Computed values

* cubic PdAg<sub>2</sub>Sn intermetallic [Fm-3m]: revTPSS volume 17 Å³/atom
* monoclinic AlGeSiO<sub>6</sub> [P2], under biaxial strain of +1.6% in the (001) plane: PET-OMAD-S (machine-learned potential) strain-induced change in total energy 2.321 meV atom⁻¹, mean in-plane stress σ<sub>∥</sub> (positive = tensile) 1.527 GPa
* rhombohedral Pd<sub>4</sub>Al<sub>3</sub>Pb intermetallic [R3]: DFT-PBE heat of formation -0.6 eV/atom
* orthorhombic tungsten tin sulfide WSnS<sub>4</sub> [Imma], uniaxial [010] strain of +1%: DFT-PBEsol N(E) within ~0.4 eV of E<sub>F</sub> 0.391 states/eV per atom, strain-induced change in total energy 0.276 meV atom⁻¹, applied uniaxial stress (σ > 0 for tension) 0.334 GPa
* monoclinic TiSiO<sub>4</sub> [P2]: DFT-PBE (remark: doubtful) hole effective mass (harmonic mean over directions) 2.268 m_e
* tetragonal SrTiO<sub>3</sub>, under biaxial strain of -3% in the (001) plane: PBE0 calculated band-gap energy 4.3 eV [experiment: unstrained SrTiO3 (perovskite, I4/mcm): band gap 3.22 eV (single crystal, 8 K, photoluminescence)]
* 2H delafossite CuInO<sub>2</sub>: hybrid DFT (HSE06) calculated smallest direct gap 2.417 eV
* trigonal In<sub>3</sub>AsSb<sub>2</sub> [P3m1]: DFT-PBE volume 34 Å³/atom
* Mn2AsCl [P4mm]: rev-vdW-DF2 heat of formation -0.2 eV/atom
* trigonal titanium oxide TiO<sub>2</sub> [P3<sub>1</sub>21], under biaxial strain of +2% in the (0001) plane: DFT-PBEsol calculated smallest direct gap 3.421 eV [experiment: unstrained TiO2 (anatase, I41/amd): smallest direct gap 3.5 eV]
* trigonal Hg<sub>2</sub>Cd<sub>2</sub>S<sub>3</sub>Se [P3m1]: WC volume 26 Å³/atom
* β-HgS [F-43m]: DFT (r2SCAN) (remark: without LO-TO splitting) highest Γ-point phonon frequency 161 1/cm [experiment: HgS (F-43m): highest zone-centre phonon 177 cm⁻¹ (film, optical spectra)]
* orthorhombic Fe<sub>7</sub>Pt<sub>8</sub>Ni intermetallic [Cmmm], under biaxial strain of -1% in the (001) plane: DFT-PBEsol N(E) within ~0.4 eV of E<sub>F</sub> 0.883 states/eV per atom, near-E<sub>F</sub> spin polarization -30.63 %, maximum site-projected spin moment 2.879 Bohr magnetons, strain-induced change in total energy 4.263 meV atom⁻¹, mean in-plane stress σ<sub>∥</sub> (positive = tensile) -4.971 GPa
* trigonal HfAsI [P3m1]: PBE+D3(BJ) CBM effective mass 0.47 m_e
* tetragonal lead cobalt zinc sulfide Pb<sub>2</sub>CoZnS<sub>4</sub> [P4/mmm]: DFT-PBEsol net spin moment 0.2 μB per atom
* rhombohedral cobalt nickel tungsten oxide CoNi<sub>2</sub>WO<sub>6</sub> [R3], pressurized to 2 GPa: DFT-PBE volumetric change -1.265 %
* TiTaVN3 [Imm2]: PET-OMat-S (machine-learned potential) heat of formation -1.3 eV/atom
* Ge3Si3N8 [R3]: MACE-MPA-0+D3(BJ) (machine-learned potential) volume 11 Å³/atom
* tetragonal lanthanum tantalum oxide LaTaO<sub>4</sub> [P-4m2]: DFT-PBE (remark: doubtful) CBM effective mass 0.84 m_e
* cubic SrCd<sub>4</sub>La intermetallic [F-43m]: revPBE+SOC N(E) within ~0.2 eV of E<sub>F</sub> 0.544 states/eV per atom
* BaTiO3 [Amm2]: MACE-MPA-0 (machine-learned potential) volume 13 Å³/atom [experiment: volume 12.87 Å³/atom (diffraction)]
* Cs2ScTlCl6 [Fm-3m]: rSCAN calculated smallest direct gap 3.602 eV
* hexagonal TaSiC<sub>2</sub> [P6<sub>3</sub>mc]: MACE-MPA-0 (machine-learned potential) G<sub>H</sub> 49.44 GPa, VRH-averaged elastic modulus E 134.9 GPa, C11 244.8 GPa, C12 108.2 GPa, C13 139.3 GPa, C33 225.3 GPa
* rhombohedral SrLi<sub>4</sub>CTe [R3m], pressurized to 9 GPa: rSCAN volume 15 Å³/atom
* monoclinic Pt<sub>3</sub>NiGeSi<sub>3</sub> [Pm]: PET-OMat-S (machine-learned potential) volume 15 Å³/atom
* NdCoGa [Pnma]: DFT-PBE volume 19 Å³/atom
* rhombohedral In<sub>7</sub>P<sub>6</sub>As [R3m]: PET-OMat-S (machine-learned potential) C44 26.18 GPa, Hill-averaged Poisson ratio 0.275, Vickers hardness (empirical model) 4.525 GPa, speed of sound (longitudinal, polycrystalline) 4.537 km/s, shear sound speed (polycrystalline) 2.526 km/s, Debye temperature from elastic wave velocities 279.6 K
* Ge3SSeTe [P3m1]: DFT-PBEsol B<sub>0</sub> 48 GPa
* NiAs-type MnSe [P63/mmc]: DFT-PBE (remark: doubtful: the gap is so narrow that the bands may be crossed or inverted) calculated smallest direct gap 0.552 eV [experiment: MnSe (F-43m): band gap 3.4 eV (film)]
* orthorhombic titanium vanadium oxide Ti<sub>3</sub>VO<sub>8</sub> [Immm]: DFT-PBEsol volume 10 Å³/atom
* magnesium oxide MgO, uniaxial [110] strain of -1.5%: DFT-PBE (remark: without LO-TO splitting) highest Γ-point phonon frequency 395 1/cm [experiment: unstrained MgO (rocksalt, Fm-3m): highest zone-centre phonon 396 cm⁻¹ (single crystal, 300 K, infrared spectroscopic ellipsometry)]
* monoclinic Sn<sub>4</sub>SSe<sub>2</sub>Te [Pm]: PW91 calculated smallest direct gap 0.771 eV